Computed values

We ran DFT (PBEsol) on NiC [Cmcm] and found that its N(E) within ~0.4 eV of E_F is 0.542 states/eV per atom.

When hcp Ti is calculated with DFT (PBEsol), the volume per atom is 17 Å³ per atom. Experimentally, it has a volume of 17.64 Å³/atom (diffraction).

When a nanosheet of GaSe (two layers, parallel, Se over Ga) is calculated with DFT-LDA, the ionization energy is 5.5 eV.

When BaSrZrSnO6 [Pmm2] (2 + 2 superlattice) is calculated with DFT (PBE), the m_e* is 0.40 m_0.